Simulation summary

r²SCAN-L run on In2Au5Pd [Pmm2] (remark: doubtful: it includes the strain energy of another functional's geometry) finished: formation energy = -0.19 eV per atom
DFT-LDA run on Au2MnLi [Fm-3m] finished: density of states within about 0.2 eV of the Fermi level = 0.492 states/eV per atom, mean Fermi velocity = 6.879 10⁵ m/s, spin polarisation near the Fermi level = -33.94 %, largest spin moment on one atom = 3.696 μB
HSE06 hybrid DFT run on CoNi3Cu2 [P-3m1] (remark: doubtful) finished: formation energy = -0.04 eV per atom
OFR2 run on CdHfF6 [R-3] finished: volume = 18.3 Å³ per atom
HSE06 hybrid DFT run on TlRb2As [Amm2] (remark: doubtful) finished: electron effective mass = 0.43 electron masses
GGA-PBEsol run on sulfuric anhydride [R-3c] finished: bulk modulus = 184 GPa
HSE06 hybrid DFT run on germanium oxide [C2/m] finished: electron effective mass = 0.50 electron masses
PET-OMat-S (machine-learned potential) run on NiFe7 [Pmmm], (100) plane strained biaxially by +2%, remaining dimensions unchanged finished: energy relative to the unstrained cell = 8.885 meV/atom, mean in-plane stress, positive in tension = 6.106 GPa
r2SCAN meta-GGA run on Pd8SbP2 [C2/m], biaxially strained by +0.75% in the (100) plane finished: longest distance from Pd to its first shell of neighbours = 2.499 Å, strain normal to the (100) plane = -0.769 %
r²SCAN+D3(BJ) run on C4Br4S3 [P-1], in the unit cell of C4Cl4S3 finished: electron effective mass = 1.44 electron masses
GGA-PBEsol run on SnNiLa [P63/mmc] finished: density = 7.656 g/cm³, mean distance to the nearest neighbour = 2.823 Å, lattice constant a = 4.518 Å, lattice constant c = 7.763 Å, mean distance from the Sn site to its 3 nearest neighbours = 2.608 Å
MACE-MPA-0 (machine-learned potential) run on NbTaCu2Al4 [C2] finished: bulk modulus = 151 GPa
TPSS run on orthorhombic iron disulphide finished: volume = 13.6 Å³ per atom; vs experimental value: volume = 13.61 Å³/atom (diffraction)
GGA-PBEsol run on Au2AgPd4 [C2/m] finished: volume = 15.5 Å³ per atom
PET-MAD-S 1.6 (machine-learned potential) run on Mg4S2SeTe [P3m1] (remark: without LO-TO splitting) finished: highest zone-center phonon = 393 cm⁻¹
PBEsol+DMFT run on Ni3Pt4Mn [I4/mmm] finished: calculated band gap = 0.00 eV
GW (G₀W₀@HSE06) run on BClBrI [P21/m], biaxially strained by +1% in the (010) plane finished: calculated band gap = 6.66 eV
EAM (force field) run on Ni9PtFe2 [Cmmm] finished: volume = 11.1 Å³ per atom
GGA-PBEsol run on Mn6Zr2B [Fm-3m], 120° spin configuration finished: magnetic moment = 0.00 μB per atom
mBJ run on caesium iodate [R3m], biaxially strained by -0.8% in the (0001) plane finished: calculated smallest direct gap = 3.882 eV; vs experimental value: unstrained CsIO3 (R3m): band gap = 4.2 eV (powder)
HSE06 hybrid DFT run on Ga2LaAg3O6 [C2/m] finished: electron effective mass = 0.40 electron masses
HSE03 run on HfU2 [P6/mmm] finished: density of states within about 0.2 eV of the Fermi level = 1.133 states/eV per atom, mean Fermi velocity = 3.017 10⁵ m/s
WC run on C4H14I2CoN2O6 [P21/c] (remark: doubtful: it includes the strain energy of another functional's geometry) finished: formation energy = -0.67 eV per atom
GGA-PBEsol run on B8 barium monoxide, biaxially strained by -2.4% in the (11-20) plane finished: calculated smallest direct gap = 2.374 eV; vs experimental value: unstrained BaO (NaCl type, Fm-3m): smallest direct gap = 3.98 eV (single crystal, 2 K, direct gap at X point)